DFT-r2SCAN gives H2CdF4 in #12 (under 2.5 GPa pressure) a volume per atom of 9.9 Å3/atom.

DFT-HSE06 predicts that HgZn4S2Se3 in #160 (biaxial ε∥ = -0.8%, (10-10) plane) has a volume per atom of 22.8 Å3/atom.

MACE-MPA-0 (machine-learned potential) predicts that Rb2Ag2HfS4 in C222 has a volume per atom of 29.0 Å3/atom.

vdW-DF2 gives CsRb2IrO4 in I-4m2 a volume per atom of 22.3 Å3/atom.

Measurements on NaNbO3 (Pm-3m) at ambient pressure find a volume of 12.24 Å³/atom (diffraction). DFT-HSE06 predicts that sodium niobate in #221 (under 4 GPa pressure) has a volume per atom of 11.9 Å3/atom.

SevenNet-l3i5 (machine-learned potential) gives Sc2W2BC2 in #1 (biaxial ε∥ = +0.8%, (001) plane) a volume per atom of 13.6 Å3/atom.

r2SCAN+D3(BJ) predicts that MgGa2SnO6 in #164 has a volume per atom of 11.5 Å3/atom.

DFT-PBEsol predicts that GaBN2 in #115 has a volume per atom of 8.4 Å3/atom.

DFT-r2SCAN predicts that SnHg2Zn2Se5 in R3m has a volume per atom of 27.9 Å3/atom.

SevenNet-l3i5+D3(BJ) (machine-learned potential) predicts that K3TeO3F3 in R3 (+3% biaxial strain in the (0001) plane) has a volume per atom of 17.8 Å3/atom.

PET-OMat-S (machine-learned potential) gives Fe2Pd2Ni3 in C2/m (-0.8% biaxial strain in the (001) plane) a volume per atom of 11.9 Å3/atom.

MS2 gives Na2TeF6 in P312 a volume per atom of 14.8 Å3/atom.

DFT-r2SCAN predicts that IrCu11 in #12 has a volume per atom of 11.7 Å3/atom.

optPBE-vdW gives Be2Zn3SSe4 in I-4m2 a volume per atom of 20.6 Å3/atom.

When LaNbO4 (C2/c) is measured, the volume is 13.85 Å³/atom (diffraction). MACE-MPA-0 (machine-learned potential) gives LaNbO4 in I41/a a volume per atom of 14.5 Å3/atom.

Experimentally, P (Cmce) has a volume of 19.03 Å³/atom (293 K, diffraction). r2SCAN+D4 gives phosphorus in #166 (initial space group R-3m) a volume per atom of 18.1 Å3/atom.

MS1 predicts that KNdSe2 in #166 (remark: not the ground state) has a volume per atom of 31.4 Å3/atom.

DFT-r2SCAN predicts that Ag2CdSiTe4 in #5 has a volume per atom of 31.6 Å3/atom.

PET-OMat-S (machine-learned potential) predicts that Pt2Ni3CoAl6 in #38 has a volume per atom of 12.9 Å3/atom.

EAM (force field) gives Fe5Pt4Ni in P4/mmm a volume per atom of 12.5 Å3/atom.

rVV10 predicts that Co3NiSe4S4 in #12 has a volume per atom of 17.4 Å3/atom.

As measured, Ag2O (Pn-3m) has a volume of 17.98 Å³/atom (diffraction). MACE-MPA-0 (machine-learned potential) gives silver(I) oxide in #62 a volume per atom of 14.8 Å3/atom.

PET-MAD-S 1.6 (machine-learned potential) predicts that TaVSi2 in #166 has a volume per atom of 15.5 Å3/atom.

PET-OMat-S (machine-learned potential) predicts that Mg2CoAl in P63/mmc has a volume per atom of 16.8 Å3/atom.